Simulation summary

TaW (Pm) was studied in r2SCAN+rVV10, where its computed Eg equals 0.00 eV.
Within DFT-PBEsol, the (11-20) surface of AuAg (P-6m2) (7.2 Å film) is found to have a computed Eg of 0.00 eV.
Within DFT (LDA), ordered Ga0.5Al0.5As (11-20) (P3m1) (12.0 Å film) is found to have a computed Eg of 1.19 eV.
Within HSE06@PBE, Rb2LiInCl6 (R-3m) is found to have a computed Eg of 4.76 eV.
ScGe2SbS5 (P3m1) was studied in DFT (LDA), where its computed Eg equals 0.52 eV.
A sheet of ThTe2I2 (C2/m) (1 layer) was studied in rVV10, where its computed Eg equals 1.38 eV.
A sheet of CaCdBr4 (P2/m) (2 layers) was studied in DFT (LDA), where its computed Eg equals 3.17 eV.
rhombohedral LaAlO3 (11-20) (5.4 Å film) was studied in DFT (r2SCAN), where its computed Eg equals 4.15 eV. When bulk LaAlO3 (R-3c) is measured, the band gap is 5.6 eV (single crystal, optical measurement).
NaLiGa2Te4 (I-4) was studied in hybrid DFT (HSE06), where its computed Eg equals 2.44 eV.
Within PBE0@PBE, ordered ZnS0.5Se0.5 (10-10) (P6_3mc) (13.4 Å film) is found to have a computed Eg of 3.40 eV.
A sheet of Ge3Si3P4As2 (Cm) (2 layers) was studied in HSE06@PBE, where its computed Eg equals 1.60 eV.
The (11-20) surface of MgZnSe2 (P3m1) (4.1 Å film) was studied in HSE06@PBE, where its computed Eg equals 3.87 eV.
InGa2SbAs2 (C2) was studied in DFT-PBEsol, where its computed Eg equals 0.00 eV.
Within MS2, ordered Sn0.5Ge0.5O2 (I4_1md) is found to have a computed Eg of 1.42 eV.
Within RPBE, the (11-20) surface of CsLaNF (R3m) (7.7 Å film) (remark: doubtful) is found to have a computed Eg of 1.27 eV.
AlSb (110) (Cmcm) (4.2 Å film) was studied in DFT-PBEsol, where its computed Eg equals 0.00 eV. As measured, bulk AlSb (phase not stated) has a band gap of 1.6 eV (indirect, approximate absorption edge, optical absorption).
Within DFT-PBEsol, BaNi2As2 (001) (C2/m) (4.0 Å film) is found to have a computed Eg of 0.00 eV. Experimentally, bulk BaNi2As2 (C2/m) has a band gap of 0 eV (a metal, no gap).
In2Ga3AlAs5P (P1) was studied in HSE06@PBE, where its computed Eg equals 0.98 eV.
A sheet of ordered InSe0.5S0.5 (R3m) (2 layers) was studied in PBE+D3(BJ), where its computed Eg equals 1.16 eV.
The (11-20) surface of MgHgTe2 (R3m) (9.2 Å film) was studied in HSE06@PBE, where its computed Eg equals 1.97 eV.
KInTe2 (101) (I4/mcm) (8.5 Å film) was studied in rSCAN, where its computed Eg equals 1.62 eV.
high-temperature tetragonal NbPO5 was studied in PBE0@PBE, where its computed Eg equals 6.08 eV.
A sheet of 6R-PbI2 (R-3m) (1 layer) was studied in PBE+D3(BJ), where its computed Eg equals 2.59 eV. Experimentally, PbI2 (P63mc) has an optical gap of 2.58 eV (nanostructure, 3 layers, 3 nm, 4 K, exciton photoluminescence peak wavelength).
Within PBE0@PBE, BaLaGaO4 (I4mm) is found to have a computed Eg of 5.59 eV.
Within DFT-PBE, CaCdF4 (101) (P4/mmm) (12.7 Å film) is found to have a computed Eg of 4.12 eV.
Within revPBE, a (11-20) film of CrNbC2 (about 7 Å thick (on the ordered crystal's own axes)) (remark: doubtful) is found to have a computed Eg of 0.00 eV.
Within hybrid DFT (HSE06), SiC (11-20) (R3m) (4.6 Å film) (remark: doubtful: the step to a band edge, which was taken from another method's bands, may not hold here) is found to have a computed Eg of 0.00 eV. When bulk SiC (2H, P63mc) is measured, the band gap is 3.3 eV.
ordered Ta0.5Nb0.5P (11-20) (P-6m2) (6.6 Å film) was studied in DFT-PBE, where its computed Eg equals 0.00 eV.
Within PBE+D3(BJ), a sheet of ZrMo2S6 (Cm) (1 layer) is found to have a computed Eg of 0.00 eV.
Within DFT-PBE, AgInNI (C2) is found to have a computed Eg of 0.00 eV.
A sheet of SnPtSSe3 (Pm) (1 layer) was studied in vdW-DF-cx, where its computed Eg equals 0.79 eV.
Within DFT (LDA), FeNiSi2 (Pmn2_1) is found to have a computed Eg of 0.00 eV.